HSE run on sodium trioxovanadate(V) (NaVO3) [R3c] finished: calculated bandgap = 3.48 eV; vs observed: NaVO3 (C2/c): band gap = 3.1 eV (powder, 295 K, diffuse reflectance)
r²SCAN+rVV10 run on SrRhIO6 [P312] finished: calculated bandgap = 2.05 eV